Calculated properties

I substituting for Te in Sn4S5Te2Se [Cm] (16.7% I) was studied in LDA, where its density of states within about 0.4 eV of the Fermi level equals 0.167 states/eV per atom.
A neutral In monovacancy (V_In) (site 2 of 4) in In₂GaAsSb₂ [Pm] (24-atom supercell, referenced to the pure elements) was studied in PBE (remark: doubtful), where its formation energy equals 2.25 eV.
the CoNiGeSi(010) surface [Pmn2₁] (15.8 Å thin film) was studied in PBE (remark: doubtful: it includes the strain energy of another functional's geometry), where its surface energy equals 2.02 J/m2.
Ga2Al2SbAs3 [Pm] was studied in PET-OMAD-S (machine-learned potential), where its bulk modulus equals 61 GPa.
ordered Sc₀.₂₅Al₀.₇₅N [Pm3̄m] was studied in r2SCAN, where its theoretical band gap equals 2.58 eV.
AgHg₃Li₁₂ [Pm3̄m] was studied in PW91, where its volume equals 16.6 Å³/atom.
Sr₂ZrTiO₆ [I4/m] was studied in LDA, where its volume equals 12.4 Å³/atom.
ordered MgS₀.₅Se₀.₅ [P4/mmm] was studied in PBEsol, where its theoretical smallest direct gap equals 2.214 eV.
Within PBE, a sheet of HfSnSeS3 is found to have an energy of mixing from HfSnS4 and HfSnSe4 as such sheets of -6.840 meV/atom.
A neutral O monovacancy (V_O) in BaTi₂As₂O [P4/mmm] (24-atom supercell) was studied in PBE, where its density of states within about 0.4 eV of the Fermi level equals 0.650 states/eV per atom.
ordered ZrS₁.₅Te₀.₅ [P3m1] (at a (0001) biaxial strain of +3%, indices referred to the ordered structure's axes) was studied in SCAN, where its density of states within about 0.4 eV of the Fermi level equals 0.375 states/eV per atom.
Within SevenNet-l3i5+D3(BJ) (machine-learned potential), the (11-20) surface of Li2TaNbO6 [R-3] (5.2 Å film) is found to have a surface energy of 1.11 J/m2.
Within MACE-MPA-0 (machine-learned potential), W₃Mo₂Ru [Amm2] is found to have a volume of 15.5 Å³/atom.
the AlB2-type MoB₂(112̄0) surface (6.0 Å thin film) was studied in r2SCAN+SOC, where its work function equals 5.33 eV.
Within PBE, the (110) surface of rock-salt BaTe [Fm-3m] (7.5 Å film) is found to have a mean distance to the nearest neighbour of 3.484 Å, a distance between the film's outermost nuclei of 4.982 Å and a shortest distance between two atoms of 3.435 Å.
CuSnO₂ [I4mm] was studied in PBEsol, where its density of states within about 0.2 eV of the Fermi level equals 0.546 states/eV per atom, its mean Fermi velocity equals 3.145 10⁵ m/s and its largest spin moment on one atom equals 0.000 μB.
Within PBE, the NiAs-type CrSe(101̄0) surface (13.1 Å thin film) (remark: not the ground state) is found to have a mean distance to the nearest neighbour of 2.636 Å, a distance between the film's outermost nuclei of 12.09 Å and a shortest distance between two atoms of 2.623 Å.
Within SevenNet-l3i5+D3(BJ) (machine-learned potential), Bi₄SnGe₃O₁₄ [R3̄m] is found to have a bulk modulus of 184 GPa.
Within revPBE, a neutral Sb antisite on the Al site (Sb_Al) (site 2 of 3) in Ga₃Al₃As₅Sb [P1] (24-atom supercell) is found to have a net spin moment of the cell of 0.000 μB and a largest spin moment on one atom of 0.000 μB.
A neutral Al monovacancy (V_Al) (site 5 of 5) in In₂Al₅P₆As [Cm] (42-atom supercell) was studied in PBEsol, where its mean outward shift of the defect site's first shell of neighbours equals -0.634 Å and its largest shift of a host atom equals 2.192 Å.
Within PBE, the SiGeN₂O(100) surface [P2₁] (14.5 Å thin film) is found to have a surface energy of 1.58 J/m2.
Within HSE06, a nanosheet of AlB₃N₄ is found to have an ionization energy of 6.39 eV.
the GaAl₃N₃P(112̄0) surface [P3m1] (8.3 Å thin film) was studied in revPBE, where its ionization energy equals 4.39 eV.
Within PBE, the TaP(112̄0) surface [P6̄m2] (6.6 Å thin film) is found to have a density of states within about 0.2 eV of the Fermi level of 0.534 states/eV per atom.
A neutral Pb-on-Te antisite (site 2 of 2) in Pb2SeTe [P-1] (24-atom cell, from the pure elements) was studied in LDA, where its formation energy equals 1.86 eV.
Measurements on SnS2 (P-3m1) find an ionisation energy of 6.54 eV. A nanosheet of 1T-SnS₂ (N = 3 layers) was studied in PBE+D3(BJ), where its ionization energy equals 6.67 eV.
the beta-MgPd₃(111) surface [Pm3̄m] (4.5 Å thin film) was studied in LDA, where its work function equals 5.01 eV.
The (10-11) surface of In2S3 [R-3c] (8.2 Å film) was studied in PBEsol, where its electron affinity equals 5.36 eV.
Experimentally, the (110) surface of NiAl (Pm-3m) has a work function of 4.81 eV (CsCl structure (B2), (110) face, photoemission low-energy cutoff). Within optB88-vdW, the B2 NiAl(110) surface (12.3 Å thin film) is found to have a work function of 5.02 eV.
diamond-cubic Ge was studied in PBE, where its density of states within about 0.4 eV of the Fermi level equals 0.043 states/eV per atom.
Within PBEsol, the RuCoAl₂(110) surface [P4/mmm] (4.1 Å thin film) is found to have a mean distance to the nearest neighbour of 2.428 Å, a distance between the film's outermost nuclei of 2.214 Å and a shortest distance between two atoms of 2.398 Å.
Within WC, the Mn(110) surface [Fm3̄m] (12.4 Å thin film) (remark: doubtful: it includes the strain energy of another functional's geometry) is found to have a surface energy of 3.33 J/m2.